DFT results

Formula; Symmetry; Case; Method; Remark; Result; experiment
Ca1 O2 Pb3 Po2; Imma, #74; -; LDA; doubtful: it includes the strain energy of another functional's geometry; formation energy from the elements -1.1 eV/atom; -
Bi1 In1 Te3; P2_1/m, #11; freestanding sheet, 1L; r2SCAN+D3(BJ); -; EA 4.6 eV; -
BaPt2As2; I4/mmm; (100) surface, 4.5 Å film; HSEsol; -; vacuum work function 3.7 eV; -
HfZr3O8; C222; Nb substituting for Zr (site 1 of 2), 1 in 12; r2SCAN+D3(BJ)-ATM; -; "calculated widest gap in the density of states around EF 3.622 eV; calculated energy gap between occupied and unoccupied states 0.528 eV"; -
Au5 Ba2 Sb3; P-4m2, #115; -; r²SCAN; -; electronic DOS in a window of about ±0.4 eV centered on the Fermi energy 0.311 states/eV per atom; -
Mn1 Na1 O4 Rb2(010) slab; P2_1/m, #11; t_film = 8.9 Å; GGA-PBEsol; -; ionization potential 3.5 eV; -
Al4 Co3 Ni1; P4/mmm, #123; -; PBEsol+DMFT; -; "largest lasting magnetic moment of any d shell in the paramagnetic regime 0.230 μB; largest equal-time local magnetic moment of any d shell 1.326 μB"; -
Ac1 H1 O2(100) slab; P2_1, #4; t_film = 12.7 Å; HISS; -; EA 0.9 eV; -
Ba1 Ca3 N2 Sb2 Sr2; Fmmm, #69; -; vdW-DF2; -; ΘD (elastic) 320.0 K; -
Ca1 Rb2 Se4 Zn2; C2/m, #12; -; r2SCAN+rVV10; -; me* 0.24 m0; -
Ge2 Mn2 Y1; I4/mmm, #139; -; SCAN; -; "electronic DOS in a window of about ±0.4 eV centered on the Fermi energy 0.535 states/eV per atom; spin polarization P close to the Fermi level -43.88 %; maximum local spin moment 3.732 μB"; ordered moment = 2.23 μB (for Mn, 2 K, neutron powder diffraction)
CaPtPdGa2; P4/nmm; (100) surface, 4.1 Å film; GGA-PBEsol; -; electronic DOS in a window of about ±0.2 eV centered on the Fermi energy 0.475 states/eV per atom; -